When Pb4Ga4GeS12 (space group P-42_1c) is calculated with HSE06, the lattice constant a is 12.808 Å and the lattice constant c is 6.235 Å. As measured, Pb4Ga4GeS12 (P-421c) has a = 12.673, c = 6.128 Å.

When huntite-type YAB is calculated with r2SCAN0, the isotropic shear modulus is 96.0 GPa, the isotropic Young's modulus is 251 GPa, the isotropic Poisson's ratio is 0.307, the elastic constant C11 is 438 GPa, the elastic constant C12 is 226 GPa and the elastic constant C13 is 104 GPa. When YAl3(BO3)4 (R32) is measured, the C11 is 404.7 GPa (295 K, ultrasonic pulse-echo), the C12 is 211.4 GPa (295 K, ultrasonic pulse-echo) and the C13 is 97.5 GPa (295 K, ultrasonic pulse-echo).

When BaCuSeF (space group P4/nmm) is calculated with RPBE, the energy of formation is -1.95 eV per atom.

When CsCl-type LaAg (space group Pm-3m) is calculated with PET-OMATPES (a learned potential that was trained on r2SCAN), at its own relaxed structure and not DFT's, the energy of formation is -0.28 eV per atom.

When orthorhombic tin selenide (space group Pnma) is calculated with HSE06, corrected for spin-orbit coupling, the calculated least direct gap is 1.41 eV. In the lab, it shows a smallest direct gap of 1.07 eV (orthorhombic (GeS-type, Pnma), single crystal, 20 K, photoreflectance).

We ran HSE06 on NaCl-type ytterbium monoselenide and found that its isotropic shear modulus is 36.5 GPa, its isotropic Young's modulus is 87.8 GPa, its isotropic Poisson's ratio is 0.202, its elastic constant C11 is 119 GPa, its elastic constant C12 is 14.3 GPa and its elastic constant C13 is 14.3 GPa.

When NaBa4Sb3O12 (space group Im-3m) is calculated with r2SCAN0, the static permittivity is 21.4. Experimentally, NaBa4Sb3O12 (Im-3m) has a static permittivity of 14.8 (cubic, at 1 MHz).

We ran HSE06+D3 on TlCr5Se8 (space group C2/m) (remark: D3 may have made this false) and found that its net moment is 1.07 μB per atom.

We ran r²SCAN on YAu3 (space group Pmmn) and found that its energy of formation is -0.76 eV per atom.

When Ba3Tb2P4S16 (space group Pbcn) is calculated with AM05, the lattice constant a is 19.146 Å, the lattice constant b is 10.314 Å and the lattice constant c is 12.634 Å. When it is measured, a = 19.113, b = 10.261, c = 12.616 Å (293 K, diffraction, on the paper's own axes).

We ran PBE on L12 FePd3 and found that its energy of formation is -0.10 eV per atom. In experiments on it, the formation enthalpy is -63.99 kJ/mol, or -0.1658 eV/atom (high-temperature direct synthesis calorimetry).

We ran vdW-DF2 on δ-erbium(III) sulfide (space group P2_1/m) (remark: 4f levels left out) and found that its calculated least direct gap is 1.71 eV. In experiments on it, the band gap is 2.58 eV (monoclinic, single crystal).

We ran PBEsol on zincblende copper(I) iodide and found that its static permittivity is 7.8. As measured, CuI (F-43m) has a static permittivity of 6.5.

We ran HISS on B1 holmium nitride (r²SCAN-relaxed geometry) (remark: 4f levels left out) and found that its calculated band gap is 1.40 eV. When HoN (Fm-3m) is measured, the smallest direct gap is 1.48 eV (film, optical spectroscopy).

When K3SmAs2S8 (space group C2/c) is calculated with AM05, the volume is 28.9 Å³ per atom. Experimentally, it has a volume of 27.49 Å³/atom (220 K, diffraction).

When Na2Ti3O7 (space group P21/m) is calculated with PBEsol, harmonic, on the crystal relaxed again in that, the highest phonon at Γ with LO-TO splitting is 934 cm⁻¹.

We ran r2SCAN0 on yttrium hexaboride (space group Pm-3m) and found that its elastic constant C33 is 497 GPa, its elastic constant C44 is 33.4 GPa and its elastic constant C66 is 33.4 GPa.

When Cs2Hg3I8 (space group Cm) is calculated with r2SCANh, the lattice constant a is 7.511 Å, the lattice constant b is 22.313 Å, the lattice constant c is 7.929 Å and the cell angle β is 109.52 degrees.

When YGa (space group Cmcm) is calculated with LAK, the energy of formation is -0.71 eV per atom. In the lab, it shows a formation enthalpy of -140 kJ/mol, or -0.74 eV/atom (powder, high-temperature direct synthesis calorimetry).

We ran PBE on Cs2HgSn3Se8 (space group P2_12_12_1) and found that its energy of formation is -0.62 eV per atom.

When fayalite (iron orthosilicate) is calculated with r2SCANh, the volume is 10.8 Å³ per atom. When it is measured, the volume is 10.91 Å³/atom (77 K, diffraction).

We ran PBEsol on zircon-type yttrium orthovanadate (remark: without LO-TO splitting) and found that its top optical phonon is 900 cm⁻¹. When it is measured, the highest zone-centre phonon is 891 cm⁻¹ (powder, FT-Raman).

We ran PBE0 on 1:2 ordered perovskite barium magnesium tantalate and found that its calculated band gap is 5.69 eV.

We ran r2SCAN+D4 on potassium sulfate (space group Pnma) and found that its highest phonon at Γ with LO-TO splitting is 1192 cm⁻¹.

We ran AM05 on fluorite-type barium fluoride and found that its bulk modulus is 57 GPa. Experimentally, it has a bulk modulus of 58.12 GPa (fluorite, single crystal, 298 K, adiabatic, from single-crystal constants, ultrasonic pulse).

We ran r2SCAN+rVV10 on tausonite (strontium titanate) and found that its bulk modulus is 194 GPa. As measured, it has a bulk modulus of 173.3 GPa (cubic perovskite).

We ran B3LYP on mcconnellite (cuprous chromite) (remark: without LO-TO splitting) and found that its top optical phonon is 694 cm⁻¹. When it is measured, the highest zone-centre phonon is 702.7 cm⁻¹ (3-layer polytype, powder, Raman).

When rhodochrosite (manganese carbonate) is calculated with PBE+D3 (remark: D3 may have made this false), the spin moment of Mn is 4.16 μB. Measurements on it find an ordered moment of 5 μB (calcite, for Mn).

When rocksalt uranium nitride is calculated with LDA, the net moment is 0.51 μB per atom.

When NaBaP3O9 (space group P2_12_12_1) is calculated with r2SCAN+rVV10, the energy of formation is -2.66 eV per atom.

We ran HSE06+D3 on SbF3 (space group Ama2) and found that its volume is 16.2 Å³ per atom. As measured, it has a volume of 16.76 Å³/atom (diffraction).

When calcium fluoride phosphate (space group P6_3/m) is calculated with r²SCAN, the cohesive energy is 5.89 eV per atom.